Q: What does mBEEF give for HfSeH2 (R3m, rhombohedral)?
A: The average volume per atom is 11.8 Å³ per atom.

Task: estimate the HSE06 result for AgRh2Y3 (P4/mmm, tetragonal).
Answer: average volume per atom 21.3 Å³ per atom

Task: estimate the r2SCAN result for GaAlPN (P-4m2).
Answer: average volume per atom 15.1 Å³ per atom

In the lab, TaSi2 (P6422) shows a volume of 14.47 Å³/atom (diffraction).
Task: estimate the PBEsol result for hexagonal TaSi2.
Answer: average volume per atom 14.3 Å³ per atom

Task: estimate the PBEsol result for CuBeP (F-43m, cubic).
Answer: average volume per atom 12.4 Å³ per atom

Q: What does PBEsol give for Ga4BP4Sb (R3m, rhombohedral)?
A: The average volume per atom is 19.8 Å³ per atom.

Task: estimate the vdW-DF2 result for LaFCl2 (R3m, rhombohedral).
Answer: average volume per atom 25.3 Å³ per atom

Task: estimate the PBEsol result for Hf3Pt2Au (P4/mmm).
Answer: average volume per atom 18.2 Å³ per atom

Q: What does HSE06 give for RhPd (P3m1)?
A: The average volume per atom is 14.2 Å³ per atom.

Experimentally, unstrained CdS (F-43m) has a volume of 24.81 Å³/atom (diffraction).
Q: What does MACE-MPA-0 (machine-learned potential) give for B1 CdS (ε_biax = -0.5% in the (110) plane)?
A: The average volume per atom is 20.8 Å³ per atom.

Task: estimate the PET-OMat-S (machine-learned potential) result for BaScSb (P4/nmm).
Answer: average volume per atom 33.7 Å³ per atom

Q: What does PBEsol give for PdBaSb2 (Cmcm, orthorhombic)?
A: The average volume per atom is 27.4 Å³ per atom.

Task: estimate the r2SCAN result for TiAu2Li2S4 (I-42m, tetragonal).
Answer: average volume per atom 20.6 Å³ per atom

Task: estimate the PET-OMAD-S (machine-learned potential) result for AlB2N2P (I-4m2, tetragonal).
Answer: average volume per atom 9.3 Å³ per atom

Task: estimate the r2SCAN+SOC result for NbTaZr2Ge2 (Immm, orthorhombic).
Answer: average volume per atom 18.6 Å³ per atom

Task: estimate the PBEsol result for Al2Si2O7 (C2/m).
Answer: average volume per atom 9.8 Å³ per atom

Q: What does PET-OMat-S (machine-learned potential) give for Au2GeTe3 (Imm2, orthorhombic)?
A: The average volume per atom is 31.4 Å³ per atom.

Q: What does r2SCAN give for AlSc4N5 (I4/m, tetragonal)?
A: The average volume per atom is 10.9 Å³ per atom.

Task: estimate the rMS-RPBEl result for Ca2K2PAs (P4mm, tetragonal).
Answer: average volume per atom 34.4 Å³ per atom

Q: What does CHGNet 0.3.0 (machine-learned potential) give for Na3TeF (Pm-3m, cubic) (6 GPa)?
A: The average volume per atom is 17.9 Å³ per atom.

Measurements on NiZn (Pm-3m) find a volume of 12.30 Å³/atom (diffraction).
Task: estimate the vdW-DF-C09 result for NiZn (R-3m, rhombohedral).
Answer: average volume per atom 12.2 Å³ per atom

As measured, CdO (Fm-3m) has a volume of 12.94 Å³/atom (diffraction).
Q: What does SevenNet-0 (machine-learned potential) give for wurtzite CdO (P63mc) (started as Cmc21)?
A: The average volume per atom is 17.0 Å³ per atom.

Q: What does LDA give for VNbTa (Imma, orthorhombic)?
A: The average volume per atom is 15.9 Å³ per atom.

Q: What does r2SCAN give for AlGaZn2 (C2/m, monoclinic) (4 GPa)?
A: The average volume per atom is 14.8 Å³ per atom.